Tl$_3$SbS$_3$ (R3m, rhombohedral) by HSE06 → calculated band gap 1.6 eV [expt.: band gap = 1.78 eV (optical spectroscopy)]
groutite (HMnO$_2$) by LDA → largest spin moment on one atom 3.644 μB
Ni$_4$SiPd$_3$ (Pm, monoclinic) by PBEsol → net moment 0.1 μB per atom
carborundum (P3m1, trigonal), +1.5% equibiaxial strain in (10$\bar{1}$0) by PBE → volume 11 Å³ per atom [expt.: unstrained SiC (24-layer polytype, R3m): volume = 10.37 Å³/atom (diffraction)]